{"formula": "magnesium ferrite (MgFe2O4)", "sg": "I41/amd, tetragonal", "case": "-2.4% uniaxial strain along [100]", "xc": "rigid-ion Morse (force field)", "remark": "doubtful", "strain energy per atom [meV per atom]": 3.820, "uniaxial stress (+ tensile, − compressive) [GPa]": -4.965}
{"formula": "MgGeN2", "sg": "P3m1", "case": "+1.6% biaxial strain in the (0001) plane", "xc": "PBEsol", "remark": "doubtful: the gap is so narrow that the bands may be crossed or inverted", "theoretical minimum direct band gap [eV]": 0.036, "experiment": "MgGeN2 (Pna21): band gap 4.28 eV (film, optical transmittance)"}